| crystal | space group | case | functional | result | expt. |
|---|---|---|---|---|---|
| Pt4Cu5Al | P4/m | - | r2SCAN | volume 13.2 Å³/atom | - |
| Au15Ba2As2 | R-3m | - | r2SCAN | formation energy -0.25 eV/atom | - |
| parascandolaite (potassium trifluoromagnesate) | - | - | r2SCAN | magnetic moment 0.00 μB/atom | - |
| Nb4Rh5As5 | I-4 | - | HSE06 | computed least direct gap 1.74 eV | - |
| WBr2Cl4 | P-1 | - | HSEsol | formation energy -0.76 eV/atom | - |
| CrNa3O4 | I-42m | double counting: following, kelvin: 1200 | PBEsol+DMFT at 1200 K | magnetic ions' share of the states at the poorer edge of the gap by DMFT, taken as 0 if there is no gap or a wide band sets it 0.0 % | - |
| ZrNa5B3O9 | P1 | - | a learned potential, on a structure that the potential relaxed and DFT didn't | volume by a learned potential, on a structure that it relaxed and DFT didn't 12.15 Å³ per atom; formation energy by a learned potential, on a structure that it relaxed and DFT didn't -2.599 eV per atom; energy above rivals by a learned potential, on a structure that it relaxed and DFT didn't 53 meV per atom | - |
| SnSr3Se4 | Pmn21 | - | r2SCAN | magnetic moment 0.00 μB/atom | - |
| C3H4O2Se | P1 | - | r2SCAN+D4 | magnetic moment 0.00 μB/atom | - |
| Ir3Mg2La2Si3 | P-4m2 | - | PBE | magnetic moment 0.00 μB/atom | - |
| CrLiRb2F6 | Fm-3m | double counting: following, kelvin: 600 | PBEsol+DMFT at 600 K, paramagnetic | paramagnet's largest lasting local moment along one axis by DMFT 2.9 μB; largest instantaneous local moment along one axis by DMFT 3.02 μB | - |
| SrWO4 | I-42m | - | PBE | formation energy -2.60 eV/atom | SrWO4 (I41/a): formation enthalpy -1639 kJ/mol (298 K, Barin's thermochemical tables) |
| ZnNi2Lu2 | Immm | - | r2SCAN | formation energy -0.49 eV/atom | - |
| Bi4Pd3Nd3 | I-43d | - | r2SCAN | shear modulus 17 GPa; Young's modulus 48 GPa | - |
| IrBiS | P213 | - | r2SCAN+rVV10 | density 12.31 g/cm³; energy above competing phases -52 meV/atom; cohesive energy 4.77 eV/atom | density 12.41 g/cm³ (pyrite type, 298 K, ordered, X-ray density) |
| Rb3As2Br9 | P-3m1 | - | r2SCAN+rVV10 | formation energy -1.18 eV/atom | - |
| defect chalcopyrite HgGa2S4 | I-4 | - | r2SCAN | formation energy -0.68 eV/atom | - |
| Ni3Se2S4 | P21/c | - | r2SCAN | mass that the first step takes up as O2 27.7 % | - |
| Sn2Rb2O3 | I213 | - | DD-r2SCANH with spin-orbit coupling | computed band gap 2.66 eV | - |
| MnNi2O4 | Cmmm | - | r2SCAN+U | magnetic moment 0.43 μB/atom | - |
| GeH2F2 | Fmm2 | - | rev-vdW-DF2 | computed least direct gap 6.06 eV | - |
| Ba2SbAs | P212121 | - | diffusion Monte Carlo on cohesion (with LDA's fixed nodes, against r2SCAN+rVV10) | correction by diffusion Monte Carlo to the cohesive energy -0.25 eV per atom | - |
| VZrAs | I4/mmm | - | PBE | density 7.16 g/cm³; energy above competing phases 7 meV/atom; cohesive energy 5.70 eV/atom; states at Fermi level 0.67 per eV per atom | - |
| ZrScTlS6 | C2/c | - | r2SCAN+rVV10 | volume 21.9 Å³/atom | - |
| Al5Ti2Si | P4/mmm | - | PBE | magnetic moment 0.00 μB/atom | - |
| copper antimony disulphide | Pnma | - | a fit to the RPA's screening (on r2SCAN's bands) | inverse range of the screening 1.28 Å⁻¹ | - |
| ZnLi2B2O5 | P1 | - | HSE06 | volume 9.8 Å³/atom | - |
| BiKO2 | Fdd2 | - | r2SCAN+rVV10 | formation energy -1.50 eV/atom | - |
| W2HI2Br3 | Cm | - | r2SCAN+U+rVV10 | volume 29.6 Å³/atom | - |
| phosphoryl nitride | P-1 | - | r2SCAN+rVV10 | density 2.29 g/cm³; cohesive energy 5.02 eV/atom | - |
| SrCoCuP2 | P4/nmm | - | r2SCAN | shear modulus 43 GPa; Young's modulus 109 GPa | - |
| bismuth sesquioxide | Fd-3m | - | HSE06 | computed band gap 3.92 eV | Bi2O3 (α, monoclinic, P21/c): band gap 2.8 eV |